Computed values

At the PBEsol level, ordered Mg1.5Zn0.5SiO4 (space group R-3m) shows a volume per atom of 9.5 Å3/atom.
According to TASK, ordered Mg0.5Cd0.5S0.5Se0.5 (space group P3m1) has an electron band mass of 0.25 mₑ.
According to HSE06, Ba2CaSnTe4 (space group P2/m) has a theoretical direct gap Eg,dir of 2.355 eV.
At the PET-MAD-S 1.6 (machine-learned potential) level, BeCdPo2 (space group Pmn2_1) shows a VRH shear modulus G of 17.50 GPa, a polycrystalline Young's modulus (Hill) of 45.74 GPa, a ν (Hill average) of 0.307, a polycrystalline longitudinal sound velocity of 2.945 km/s, a shear sound speed (polycrystalline) of 1.555 km/s and a Debye characteristic temperature from elastic data of 164.9 K.
According to optPBE-vdW, fluorite ceric oxide (under biaxial strain of +1% in the (111) plane) has an elastic strain energy of 1.550 meV per atom and a half-trace of the in-plane stress tensor (compression negative) of 2.024 GPa.
According to PET-MAD-S 1.6+D3(BJ) (machine-learned potential), 1T-stannic selenide has a directionally averaged lattice thermal conductivity κL at 300 K of 5.404 W/(m K), a κL (⊥ c, 300 K) of 7.552 W/(m K), a lattice contribution to the c-axis thermal conductivity at 300 K of 1.107 W/(m K) and an average κL at 300 K (isotopically pure) of 5.495 W/(m K). Measurements on it find a thermal conductivity of 0.9 W/(m K) (single crystal, along c, 300 K, laser flash) and a thermal conductivity of 6.9 W/(m K) (single crystal, in the basal plane, 300 K, laser flash).
According to r2SCAN+rVV10, ordered Co2Hf0.5Ti0.5Si2 (space group Cmmm) has a formation energy per atom of -0.64 eV per atom.
At the PBEsol level, ordered Zr0.5Ti0.5PtSi (space group P-4m2) (under biaxial strain of -0.8% in the (100) plane) (remark: doubtful) shows a static εr of 21.8.
At the r²SCAN level, MgZnSSe (space group Pmm2) (+2% biaxial strain in the (001) plane) shows a distance from Zn to its farthest first-shell neighbor of 2.466 Å and a lattice strain Δd/d0 of the (001) planes of -2.663 %.
At the r²SCAN level, CsZnSbBr5Cl (space group P1) (remark: doubtful) shows an electron band mass of 1.15 mₑ.
According to LDA, In4Sb2S3 (space group P-3m1) (remark: doubtful: it includes the strain energy of another functional's geometry) has a formation energy per atom of -0.29 eV per atom.
At the optPBE-vdW level, TiWNiAl (space group F-43m) shows an elastic stiffness constant C44 of 53.06 GPa, an unscreened plasma energy averaged over polarisation directions of 3.802 eV, a direction-averaged ρλ of 8.330 10⁻¹⁶ Ω m², a ν (Hill average) of 0.382, a polycrystalline longitudinal sound velocity of 4.904 km/s and a shear sound speed (polycrystalline) of 2.147 km/s.
According to PBEsol, Y3Ni2Au (space group P4/mmm) has an electronic density of states near the Fermi level (within about 0.2 eV) of 0.733 states/eV per atom.
According to optB86b-vdW, Ca2PF (space group Pmmn) has a theoretical band gap Eg of 1.13 eV.
According to PBEsol, HfTaNbMo3 (space group Cmm2) (remark: without LO-TO splitting) has a top zone-centre optical mode of 227 cm-1.
At the PET-OMat-S (machine-learned potential) level, Na2HfAs2 (space group P-3m1) shows a volume per atom of 23.4 Å3/atom.
According to r²SCAN, ZrAgInAl (space group Pmmm) has an electronic density of states near the Fermi level (within about 0.2 eV) of 0.337 states/eV per atom, a Fermi-surface average of vF of 6.282 10⁵ m/s, an unscreened plasma energy averaged over polarisation directions of 4.598 eV and a direction-averaged ρλ of 17.59 10⁻¹⁶ Ω m².
According to r2SCAN+rVV10, CaV2O4 (space group Fd-3m) has a theoretical band gap Eg of 0.00 eV. In the lab, CaV2O4 (Pnma) shows an optical gap of 0.07 eV (onset of optical conductivity, optical conductivity from reflectivity).
According to r²SCAN, Al3NP2 (space group P3m1) has a volume per atom of 16.8 Å3/atom.
At the SCAN level, ZrTaSn (space group P4/nmm) (remark: doubtful: it includes the strain energy of another functional's geometry) shows a formation energy per atom of -0.46 eV per atom.
At the r²SCAN level, ScGe2NbO8 (space group I-4) (remark: doubtful) shows a hole effective mass mh* harmonically averaged over directions of 1.581 mₑ.
According to r²SCAN, ordered MgSe0.2Te0.8 (space group I-4m2) (under biaxial strain of -1% in the (001) plane) has a lowest q = 0 optical phonon frequency ν_opt (minus sign if imaginary) of 40.56 cm-1, an ε∞ (isotropic average) of 4.860, a polarization-averaged long-wavelength refractive index of 2.204 and a Δn (ne − no) of 0.010.
At the r²SCAN level, K2H6GeO6 (space group R-3) (same cell size and shape as K2H6PbO6) shows a lowest q = 0 optical phonon frequency ν_opt (minus sign if imaginary) of 93.41 cm-1, an ε∞ (isotropic average) of 2.420, a polarization-averaged long-wavelength refractive index of 1.556 and a Δn (ne − no) of 0.022.
According to vdW-DF-cx, strontium zincate (space group P3_121) has a formation energy per atom of -2.34 eV per atom.
According to rev-vdW-DF2, lead monotelluride (space group P6_3/mmc) (under biaxial strain of -2.4% in the (11-20) plane) has a lowest q = 0 optical phonon frequency ν_opt (minus sign if imaginary) of 14.72 cm-1.
According to HSE06, CaPdRuSiGe (space group C2221) has a bulk modulus of 118 GPa.
At the PBEsol0 level, ordered Mg0.4Cd0.2Zn0.4Se (space group R3m) (same cell size and shape as Mg2CdZn2S5) shows a theoretical direct gap Eg,dir of 3.365 eV.
According to r²SCAN, full-Heusler ZrRu2Sn (under biaxial strain of -1% in the (001) plane) (remark: without LO-TO splitting) has a top zone-centre optical mode of 223 cm-1.
At the r²SCAN level, Ca2SiAl (space group Cmcm) shows an electronic density of states near the Fermi level (within about 0.2 eV) of 0.487 states/eV per atom.
At the PET-OMAD-S+D3(BJ) (machine-learned potential) level, potassium bismuth disulfide (space group P-3m1) shows a formation energy per atom of -0.94 eV per atom.
At the r²SCAN level, TiV2C2 (space group R-3m) shows a (ρλ)_c of 21.27 10⁻¹⁶ Ω m².
According to WC, SrAgZn2Ga (space group Imm2) has a volume per atom of 20.6 Å3/atom.